Calculated properties

Formula	Symmetry	Case	lab value	Theory	Remark	Result
Li₈TiO₆ (lithium titanium oxide)	P6₃cm	neutral vacancy on the O sublattice (next to 6 Li and 1 Ti), periodic cell with 30 atoms	-	hybrid DFT (HSE06)	doubtful	theoretical widest band gap in the vicinity of the Fermi level 2.768 eV
Si	R-3m	Sb substituting for Si, under -2.4% of biaxial strain in the (111) plane, 1 in 32	undoped Si (diamond structure, Fd-3m): band gap 1.12 eV	MS2	-	theoretical widest band gap in the vicinity of the Fermi level 0.546 eV; theoretical E_LUMO − E_HOMO 0.000 eV
HfSn₃O₈ (hafnium tin oxide)	C2/m	-	-	HSE06@PBE	-	theoretical widest band gap in the vicinity of the Fermi level 3.986 eV; theoretical E_LUMO − E_HOMO 3.986 eV
ordered Ga₀.₇₅Al₀.₂₅Sb	Cm	neutral Al-on-Ga antisite defect (site 4 of 4), periodic cell with 32 atoms	-	DFT (PBEsol)	-	theoretical widest band gap in the vicinity of the Fermi level 0.252 eV; theoretical E_LUMO − E_HOMO 0.252 eV
NaH	I4/mmm	neutral O interstitial, under +1% of biaxial strain in the (001) plane, 32-atom cell	-	HSE06@PBE	-	theoretical widest band gap in the vicinity of the Fermi level 4.735 eV; theoretical E_LUMO − E_HOMO 4.735 eV
Al2PAs	R3m	-	-	hybrid DFT (HSE06)	-	theoretical widest band gap in the vicinity of the Fermi level 2.058 eV; theoretical E_LUMO − E_HOMO 2.058 eV
AlGa3N4	P-43m	-	Al0.25Ga0.75N (alloy, amorphous): optical gap 4.1 eV (film, from transmission cutoff near 300 nm, UV-visible transmission)	DFT (LDA)	-	theoretical widest band gap in the vicinity of the Fermi level 2.469 eV; theoretical E_LUMO − E_HOMO 2.469 eV
ferroelectric LiTaO3	R3c	neutral O vacancy, 40-atom cell	undoped LiTaO3 (R3c): band gap 4.5 eV (UV absorption edge)	DFT (PBEsol)	-	theoretical widest band gap in the vicinity of the Fermi level 2.963 eV; theoretical E_LUMO − E_HOMO 0.477 eV
ordered Mg₀.₂₅Zn₀.₇₅Te	P4̄3m	Zn-site Ga, 16.7% Ga doping	undoped Mg0.25Zn0.75Te (alloy, F-43m): band gap 2.4 eV (UV-vis-NIR transmittance)	PBE+D3(BJ)	-	theoretical widest band gap in the vicinity of the Fermi level 0.550 eV; theoretical E_LUMO − E_HOMO 0.000 eV
HfS₃SeSn	P3m1	neutral S-on-Sn antisite defect, periodic cell with 24 atoms	-	r2SCAN+D3(BJ)	-	theoretical widest band gap in the vicinity of the Fermi level 0.821 eV; theoretical E_LUMO − E_HOMO 0.821 eV
GeBi4Te7	P-3m1	neutral Ge interstitial, 36-atom cell	undoped GeBi4Te7 (layered, alternating Bi2Te3 quintuple and GeBi2Te4 septuple layers, PbBi4Te7 type, P-3m1): band gap 0.17 eV (single crystal, 23 K, ARPES)	hybrid DFT (HSE06)	-	theoretical widest band gap in the vicinity of the Fermi level 0.594 eV; theoretical E_LUMO − E_HOMO 0.000 eV; cell spin magnetic moment 0.000 μ_B; largest single-site spin moment (m_max) 0.000 μ_B
ordered WS₁.₇₅Se₀.₂₅	P3m1	-	-	HSEsol	-	theoretical widest band gap in the vicinity of the Fermi level 1.252 eV; theoretical E_LUMO − E_HOMO 1.252 eV